| compound | space group | system | method | remark | volume [Å³ per atom] | expt. |
|---|---|---|---|---|---|---|
| ordered PbS0.25Se0.5Te0.25 | R3m | R3m ordering, 30% unlike pairs | HSE06 | - | 29.9 | - |
| BiS3ScSe2Sn2 | Cm | - | r²SCAN | - | 26.9 | - |
| Al2Ga2NP3 | P3m1 | +1.5% axial strain in the [0001] direction | MACE-MPA-0 (machine-learned potential) | - | 18.3 | - |
| AlCdZr2 | P4/mmm | - | HSE06 | - | 20.3 | - |
| Al | R-3m | at 5 GPa | TM | - | 15.1 | Al (Fm-3m) at ambient pressure: volume 16.41 Å³/atom (diffraction) |
| Fe3HfSb2Ti | Cm | atomic ordering with R3m symmetry | PBEsol | - | 15.2 | - |
| AgSc2 | I4/mmm | - | r²SCAN | - | 22.0 | - |
| MnPd4CuGa2 | P4/mmm | at 3 GPa | PBEsol | - | 13.6 | - |
| InPd3Sn2 | P6/mmm | P6/mmm ordering, 30% unlike pairs | PET-OMAD-S (machine-learned potential) | - | 19.8 | - |
| CrIr3 | Cmcm | - | SevenNet-l3i5 (machine-learned potential) | - | 13.8 | - |
| F6InTl | P3 | - | PET-MAD-S 1.6 (machine-learned potential) | doubtful: it relaxed to a cell whose proportions differ from the given one's by over 8% | 15.0 | - |
| AgGaSe4Zn2 | Pm | - | r²SCAN | - | 24.0 | - |
| O6Pb2ScTa | P4/mmm | - | PET-MAD-S 1.6 (machine-learned potential) | - | 13.4 | - |
| Li7Pt | Fm-3m | (001) biaxial strain, ε = +2% | PBEsol | - | 15.2 | - |
| NaCl-type SeSn | - | (111) biaxial strain, ε = +0.75% | AM05 | - | 27.2 | unstrained SeSn (Fm-3m): volume 27.27 Å³/atom (diffraction) |
| FeCoSi | Pnma | at 5 GPa | CHGNet 0.3.0 (machine-learned potential) | - | 10.5 | - |